Simulation summary

Calculations on GaNbO4 (Pnc2) with r²SCAN+D3(BJ)-ATM yield a volume of 10.6 Å³ per atom. When GaNbO4 (C2) is measured, the volume is 12.59 Å³/atom (diffraction).
With RS-DDH+SOC, we obtain for Ag2GaInTe4 (I-4) a calculated band gap of 0.68 eV. As measured, AgGa0.5In0.5Te2 (alloy, I-42d) has a band gap of 1.16 eV (film, 295 K, optical absorption edge).
With HSE06, we obtain for C2TaV3Zn2 (P3m1) a calculated band gap of 0.00 eV.
Calculations on Ir4ScY3 (P4/mmm) with r2SCAN (remark: doubtful) yield a phonon-limited resistivity at 300 K of 3.1 μΩ cm.
Calculations on Cr2Ta (Fd-3m) (uniaxial strain ∥ [111]: +2%) with PET-OMAD-S (machine-learned potential) (remark: without LO-TO splitting) yield a highest zone-center phonon of 371 cm⁻¹.
With r2SCAN, we obtain for AgCuF6 (R-3) (remark: doubtful) an electron effective mass of 2.13 electron masses.
With PBEsol, we obtain for CaGe2Ru2 (I4/mmm) a lowest optical phonon at the zone centre (negative if imaginary) of 117.8 cm⁻¹, a resistivity from phonons at 300 K (in the basal plane) of 23.89 μΩ cm, a resistivity from phonons at 300 K (along c) of 53.84 μΩ cm, an electron-phonon coupling constant λ of 0.264 and an electrons' mean free path at 300 K of 7.312 nm.
With PBEsol, we obtain for BiIn2P (R3m) (at the lattice parameters of In2PSb) (remark: without LO-TO splitting) a highest zone-center phonon of 316 cm⁻¹.
Calculations on Cl4CuIn2 (C2/m) with r²SCAN+rVV10 yield a lowest optical phonon at the zone centre (negative if imaginary) of -49.62 cm⁻¹.
Calculations on Ag3Ga (P-6m2) with N12-SX yield a density of states within about 0.2 eV of the Fermi level of 0.155 states/eV per atom and a mean Fermi velocity of 14.39 10⁵ m/s.
Calculations on AlCuMg2S4 (I-4) with HSE06 yield a volume of 20.6 Å³ per atom.
With r2SCAN, we obtain for BePbN2 (I-42d) an electron effective mass of 0.10 electron masses.